Simulation summary

At the PBEsol level, FeCo₄ (space group I4/mmm) (-2% strain applied along the [100] axis) shows a DOS near E_F (about ±0.2 eV) of 0.967 states/eV per atom, a degree of spin polarisation around E_F of -57.63 %, a largest atomic spin magnetic moment of 2.401 μB, an E_strain of 4.589 meV/atom and a stress along the uniaxial loading direction (positive for tension) of -7.107 GPa. At the PBE+D3(BJ) level, ordered SnS₁.₅Se₀.₅ (space group Cm) (ε_biax = +1.5% in the (100) plane) (remark: doubtful) shows an ε_∞ (isotropic average) of 9.485 and a static refractive index n(0) averaged over directions of 3.080. According to RPBE, NbW₂Al₆ (space group C222) has a DOS near E_F (about ±0.2 eV) of 0.763 states/eV per atom. At the PBE+D3(BJ) level, CuInI₄ (space group R3̄m) ((0001) plane strained biaxially by +3%, remaining dimensions unchanged) shows a mean nearest-neighbour (NN) spacing of 2.970 Å, a shortest bond length from In to its first coordination sphere of 3.089 Å and a longest In bond length in the first coordination shell of 3.093 Å. According to HSE06, In₃BN₄ (space group P3m1) has a theoretical E_g of 1.0 eV. According to LDA, H2PbCo2As2O10 (space group C2/m) has a heat of formation of -1.4 eV atom⁻¹. At the RPBE level, Cs2HfVBr6 (space group P-3m1) (remark: doubtful) shows a frequency of the lowest Γ-point optical mode (negative values denote imaginary frequencies) of 20.82 cm-1. According to PBE0, NaFeF3 (space group Cmcm) (spins alternating (110) planes) has a largest atomic spin magnetic moment of 3.503 μB. In the lab, NaFeF3 (Pnma) shows an ordered moment of 4.242 μB (for Fe, powder neutron diffraction).